DFT results

crystal; symmetry; system; method; remark; result; experiment
Rh5In6; Immm; (001) surface, 13.6 Å thick; HSE06; -; calculated band gap 0.0 eV; -
ordered In0.6Ga0.4P0.2Sb0.8; Imm2; Sn-for-Sb substitution (site 1 of 4), 1 out of 12; r2SCAN; -; density of states within about 0.4 eV of the Fermi level 0.184 states/eV per atom; -
Hf7ZrC3N5; P3m1; -; r2SCAN; -; density of states within about 0.4 eV of the Fermi level 0.251 states/eV per atom; -
RhIn2; Fm-3m; -; r²SCAN+SOC; -; calculated band gap 0.0 eV; -
VCr; Fd-3m; (111) surface, 10.0 Å thick; PBEsol; -; work function 4.1 eV; -
TiNi2; P63/mmc; -; PET-OMat-S (machine-learned potential); -; "elastic constant C44 38.98 GPa; Poisson's ratio (Hill average) 0.343; longitudinal speed of sound in a polycrystal 6.048 km/s; transverse speed of sound in a polycrystal 2.959 km/s; elastic Debye temperature 426.8 K"; -
Ti2PdCu2Zn2; R-3m; neutral antisite Zn on the Pd sublattice, 28 atoms per supercell; PBEsol; -; "density of states within about 0.4 eV of the Fermi level 0.558 states/eV per atom; spin polarisation near the Fermi level -1.38 %; net spin moment of the cell 4.217 μB; largest spin moment on one atom 0.448 μB"; -
alpha-cristobalite GeO2; -; neutral O interstitial, 24 atoms per supercell; r2SCAN; -; "calculated widest gap near the Fermi level 3.253 eV; calculated gap between filled and empty levels 3.253 eV"; undoped GeO2 (rutile, P42/mnm): band gap = 4.68 eV (10 K, optical absorption)
Sr4Au2N; I4/mmm; (100) surface, 12.6 Å thick; rev-vdW-DF2; doubtful: it includes the strain energy of another functional's geometry; surface energy 0.5 J/m²; -
HfPd8Al2; Immm; (010) surface, 10.3 Å thick; PBEsol; -; surface energy 2.1 J/m²; -
SbSeS; Cm; -; r²SCAN+D4; doubtful: it includes the strain energy of another functional's geometry; energy of formation -0.3 eV per atom; -
TiNb2Si2; P4/mbm; -; HSE06; -; density of states within about 0.2 eV of the Fermi level 0.202 states/eV per atom; -
Bi2Si3O9; P63/m; -; LDA; -; "calculated widest gap near the Fermi level 3.752 eV; calculated gap between filled and empty levels 3.752 eV"; -
zircon-type ScVO4; I41/amd; Te substituting for Sc, 1 in 8; HSE06; -; "lattice constant a 6.796 Å; lattice constant c 6.178 Å; mean distance from the doped site to its 8 nearest neighbours 2.318 Å; change in volume per atom 1.942 %"; -
HfZrC; P3m1; O substituting for C, 1 in 9; r²SCAN+D3(BJ)-ATM; -; density of states within about 0.4 eV of the Fermi level 0.716 states/eV per atom; -
SrAuIn; Pnma; (010) surface, 4.7 Å thick; LDA; -; density of states within about 0.2 eV of the Fermi level 0.603 states/eV per atom; -
GaAlSe3; -; Sn-for-Ga substitution in a sheet, 1 out of 6; BEEF-vdW; -; "net spin moment of the cell 1 μB; largest spin moment on one atom 0.160 μB"; -
SrPt2B; P3212; C-for-B substitution, 1 out of 9; r²SCAN+SOC; doubtful: it includes the strain energy of another functional's geometry; substitution energy 1.5 eV; -
ordered Ti2Sn0.5Si0.5N; P-6m2; As-for-N substitution, 1 out of 8; r2SCAN; -; density of states within about 0.4 eV of the Fermi level 0.590 states/eV per atom; -
Ti2CoIn; C2/m; (100) surface, 12.3 Å film; LDA; -; density of states within about 0.2 eV of the Fermi level 0.909 states/eV per atom; -
In5GaP2Sb4; Cm; -; AM05; doubtful: it includes the strain energy of another functional's geometry; energy of formation -0.1 eV per atom; -
Ti13Si3; Pmm2; As-for-Si substitution (site 3 of 3), 1 out of 6; r2SCAN; -; "lattice constant a 4.522 Å; lattice constant b 6.079 Å; lattice constant c 9.301 Å; mean distance from the doped site to its 12 nearest neighbours 2.841 Å; change in volume per atom 0.468 %"; -
MgGeSn2O6; R3; Pb-for-Sn substitution (site 2 of 2), 1 out of 8; TPSS; doubtful: it includes the strain energy of another functional's geometry; substitution energy 2.7 eV; -
MoMnIrSi; F-43m; (110) surface, 8.4 Å thick; vdW-DF; doubtful; "density of states within about 0.2 eV of the Fermi level 0.695 states/eV per atom; spin polarisation near the Fermi level 12.66 %; largest spin moment on one atom 3.330 μB"; -
ordered CdSe0.25S0.5Te0.25; Cm; -; LDA; -; energy of formation -0.5 eV per atom; -
ordered LiTiPtAl0.25Ga0.75; I4mm; -; PET-OMAD-S (machine-learned potential); doubtful: the cell and its end members may not have kept one structure; energy of mixing from LiTiPtGa and LiTiPtAl in the P4/nmm structure -0.265 meV/atom; -
Ti2Ru3Ni2Al3; C2/m; (110) surface, 8.0 Å film; HSE06; -; density of states within about 0.2 eV of the Fermi level 0.382 states/eV per atom; -
CaPS3; -; two-dimensional crystal; HSE06; -; "calculated widest gap near the Fermi level 3.981 eV; calculated gap between filled and empty levels 3.981 eV"; -
Rh3Ga2Al2; R-3m; (0001) surface, 13.5 Å thick; r2SCAN; -; density of states within about 0.2 eV of the Fermi level 0.474 states/eV per atom; -
ordered Ga0.75Al0.25P; I212121; -; r²SCAN+SOC; -; "calculated widest gap near the Fermi level 1.857 eV; calculated gap between filled and empty levels 1.857 eV"; -
Ca2FeN2; C2/m; (001) surface, 16.9 Å film; PBEsol; not the ground state; ionization potential 1.7 eV; -
Na5NpO6; C2/m; -; DD-RSH-CAM; -; "calculated widest gap near the Fermi level 5.619 eV; calculated gap between filled and empty levels 5.619 eV"; -